Calculations on CuAuTeSe3 (P2_1/m, No. 11) with Boltzmann equation in r²SCAN (remark: without scattering by electrons) yield a ratio of κ_L in the most conductive direction to that in the least conductive at 300 K (Boltzmann transport, r²SCAN) of 2.97, a 300 K lattice thermal conductivity (LTC) in the lowest-κ direction from r2SCAN Boltzmann transport calculations of 1.42 W/mK, a BTE-calculated mean phonon thermal conductivity κ_ph at 300 K using the r²SCAN functional of 3.07 W/mK and a r2SCAN orientationally averaged lattice thermal conductivity κ_lat for 50 nm grains at 300 K of 1.5 W/mK.
Calculations on HfMoSb4 (Cm, No. 8) with Boltzmann equation in r²SCAN (remark: without scattering by electrons) yield a ratio of κ_L in the most conductive direction to that in the least conductive at 300 K (Boltzmann transport, r²SCAN) of 1.15, a 300 K lattice thermal conductivity (LTC) in the lowest-κ direction from r2SCAN Boltzmann transport calculations of 6.84 W/mK and a BTE-calculated mean phonon thermal conductivity κ_ph at 300 K using the r²SCAN functional of 7.40 W/mK.
Calculations on LaSiH (Cmcm, No. 63) with Boltzmann equation in r²SCAN (remark: without scattering by electrons; metallic, and in good metals electrons carry most of the heat; the lattice part leaves out scattering by electrons, so may be too high) yield a ratio of κ_L in the most conductive direction to that in the least conductive at 300 K (Boltzmann transport, r²SCAN) of 1.86, a 300 K lattice thermal conductivity (LTC) in the lowest-κ direction from r2SCAN Boltzmann transport calculations of 10.95 W/mK and a lattice thermal conductivity (κ_xx + κ_yy + κ_zz)/3 at 300 K in r2SCAN of 15.67 W/mK.
Calculations on CdMnAl4Se8 (P-4) with Boltzmann equation in r²SCAN+rVV10 (remark: without scattering by spins) yield a ratio of κ_L in the most conductive direction to that in the least conductive at 300 K (Boltzmann transport, r²SCAN) of 1.05, a 300 K lattice thermal conductivity (LTC) in the lowest-κ direction from r2SCAN Boltzmann transport calculations of 4.60 W/mK and a direction-averaged lattice thermal conductivity κ_L at 300 K from dispersion-corrected r2SCAN of 4.67 W/mK.
Calculations on Y6IrO12 (R-3, No. 148) with Boltzmann equation in r²SCAN (remark: without scattering by spins) yield a ratio of κ_L in the most conductive direction to that in the least conductive at 300 K (Boltzmann transport, r²SCAN) of 1.28, a 300 K lattice thermal conductivity (LTC) in the lowest-κ direction from r2SCAN Boltzmann transport calculations of 5.01 W/mK and a lattice thermal conductivity (κ_xx + κ_yy + κ_zz)/3 at 300 K in r2SCAN of 5.47 W/mK.
Calculations on AgIn2AsTe2 (I-4m2) with Boltzmann equation in r²SCAN (remark: without scattering by electrons) yield a ratio of κ_L in the most conductive direction to that in the least conductive at 300 K (Boltzmann transport, r²SCAN) of 1.74, a 300 K lattice thermal conductivity (LTC) in the lowest-κ direction from r2SCAN Boltzmann transport calculations of 1.63 W/mK and a lattice thermal conductivity (κ_xx + κ_yy + κ_zz)/3 at 300 K in r2SCAN of 2.43 W/mK.
With Boltzmann equation in r²SCAN+rVV10, we obtain for luzonite-type InGa3As4 a ratio of κ_L in the most conductive direction to that in the least conductive at 300 K (Boltzmann transport, r²SCAN) of 1.00, a 300 K lattice thermal conductivity (LTC) in the lowest-κ direction from r2SCAN Boltzmann transport calculations of 24.37 W/mK, a mean relative phonon linewidth at 300 K (dispersion-corrected r2SCAN) of 0.7 % and a BTE-calculated mean phonon thermal conductivity κ_ph at 300 K using the r²SCAN functional of 24.37 W/mK.
With Boltzmann equation in r²SCAN, we obtain for GdRhTe (F-43m, No. 216) (remark: without scattering by spins) a ratio of κ_L in the most conductive direction to that in the least conductive at 300 K (Boltzmann transport, r²SCAN) of 1.00, a 300 K lattice thermal conductivity (LTC) in the lowest-κ direction from r2SCAN Boltzmann transport calculations of 4.86 W/mK and a BTE-calculated mean phonon thermal conductivity κ_ph at 300 K using the r²SCAN functional of 4.86 W/mK.
With Boltzmann equation in r²SCAN, we obtain for diamond cubic Si (Fd-3m, No. 227) a ratio of κ_L in the most conductive direction to that in the least conductive at 300 K (Boltzmann transport, r²SCAN) of 1.00, a 300 K lattice thermal conductivity (LTC) in the lowest-κ direction from r2SCAN Boltzmann transport calculations of 159.73 W/mK, a mean relative phonon linewidth at 300 K (r2SCAN) of 0.3 % and a BTE-calculated mean phonon thermal conductivity κ_ph at 300 K using the r²SCAN functional of 159.73 W/mK. As measured, Si (Fd-3m) has a thermal conductivity of 150 W/(m K) (diamond cubic, 300 K).
Calculations on ZnAlBS4 (I-4, No. 82) with Boltzmann equation in r²SCAN+rVV10 yield a ratio of κ_L in the most conductive direction to that in the least conductive at 300 K (Boltzmann transport, r²SCAN) of 1.26, a 300 K lattice thermal conductivity (LTC) in the lowest-κ direction from r2SCAN Boltzmann transport calculations of 13.35 W/mK, a mean relative phonon linewidth at 300 K (dispersion-corrected r2SCAN) of 1.0 % and a BTE-calculated mean phonon thermal conductivity κ_ph at 300 K using the r²SCAN functional of 14.49 W/mK.
Calculations on CdZnTe2 (P-4m2, No. 115) with Boltzmann equation in r²SCAN+rVV10 yield a ratio of κ_L in the most conductive direction to that in the least conductive at 300 K (Boltzmann transport, r²SCAN) of 1.16, a 300 K lattice thermal conductivity (LTC) in the lowest-κ direction from r2SCAN Boltzmann transport calculations of 5.11 W/mK, a mean relative phonon linewidth at 300 K (dispersion-corrected r2SCAN) of 1.5 % and a BTE-calculated mean phonon thermal conductivity κ_ph at 300 K using the r²SCAN functional of 5.66 W/mK. In the lab, Cd0.5Zn0.5Te (alloy, F-43m) shows a thermal conductivity of 2.473 W/(m K) (295 K, photopyroelectric diffusivity and effusivity).
Calculations on Mg2ZnTe3 (Cc, No. 9) with Boltzmann equation in r²SCAN+rVV10 yield a ratio of κ_L in the most conductive direction to that in the least conductive at 300 K (Boltzmann transport, r²SCAN) of 1.13, a smallest principal value of the lattice thermal conductivity tensor at 300 K from r²SCAN with van der Waals interactions of 9.40 W/mK, a mean relative spectral width of the phonon modes at 300 K from Boltzmann transport theory at the r²SCAN level of 0.94 % and a BTE-calculated mean phonon thermal conductivity κ_ph at 300 K using the r²SCAN functional of 9.98 W/mK.